Calculated properties

formula	space group	case	theory	remark	result	experiment
FePdSb4	P21/c	(010) surface, 6.4 Å film	HSE06	doubtful: the cells may differ in a second way, such as a distortion that only some of them made, so their differences needn't come from the stated change	density of states within about 0.2 eV of the Fermi energy 0.134 states/eV per atom	-
orthorhombic Ta-Nb-W compound Ta$_{5}$NbW$_{6}$	No. 71	(001) surface plane, 20.4 Å film	HSE06	-	density of states within about 0.2 eV of the Fermi energy 0.683 states/eV per atom	-
orthorhombic titanium ruthenium silicide TiRuSi	No. 62	(010) surface plane, 5.9 Å film	mTASK	-	density of states within about 0.2 eV of the Fermi energy 0.597 states/eV per atom	-
PuBr3	Cmcm	sheet, 1 layer	rVV10	doubtful	density of states within about 0.2 eV of the Fermi energy 1.359 states/eV per atom; spin polarisation in the vicinity of the Fermi level 100 %	-
rhombohedral Mg-Y-Zn-Al compound MgY$_{4}$Zn$_{2}$Al	No. 166	-	r²SCAN+D3(BJ)-ATM	-	density of states within about 0.2 eV of the Fermi energy 0.860 states/eV per atom	-
Pt4Cu3Sn	I4/mmm	(100) surface, 10.0 Å film	HSE06	doubtful	density of states within about 0.2 eV of the Fermi energy 0.347 states/eV per atom	-
Ag5Sn	Cmmm	(010) surface, 18.1 Å film	PBEsol	-	density of states within about 0.2 eV of the Fermi energy 0.343 states/eV per atom	-
Er	P63/mmc	-	PBEsol+SOC	-	density of states within about 0.2 eV of the Fermi energy 7.015 states/eV per atom; largest atomic spin magnetic moment 2.244 Bohr magnetons; max. abs. orbital moment on a single atom 3.615 Bohr magnetons	ordered moment = 9 μB (hcp, for Er, neutron diffraction)
tetragonal Sc-Zn-Al compound Sc$_{2}$ZnAl$_{2}$	No. 127	(100) surface plane, 6.5 Å film	r2SCAN	-	density of states within about 0.2 eV of the Fermi energy 0.834 states/eV per atom	-
MnCoGe	P63/mmc	-	PBEsol+SOC	-	density of states within about 0.2 eV of the Fermi energy 0.792 states/eV per atom; largest atomic spin magnetic moment 2.487 Bohr magnetons; max. abs. orbital moment on a single atom 0.021 Bohr magnetons	ordered moment = 2.4 μB (hexagonal Ni2In-type, for Mn, NMR)
rhombohedral In$_{5}$N$_{3}$As$_{2}$	No. 166	(11-20) surface plane, 6.9 Å film	r²SCAN+D4	-	density of states within about 0.2 eV of the Fermi energy 0.235 states/eV per atom	-
tetragonal V-Pt compound VPt$_{7}$	No. 139	(100) surface plane, 9.7 Å film	MS1	-	density of states within about 0.2 eV of the Fermi energy 1.034 states/eV per atom; spin polarisation in the vicinity of the Fermi level 6.63 %; largest atomic spin magnetic moment 1.524 Bohr magnetons	-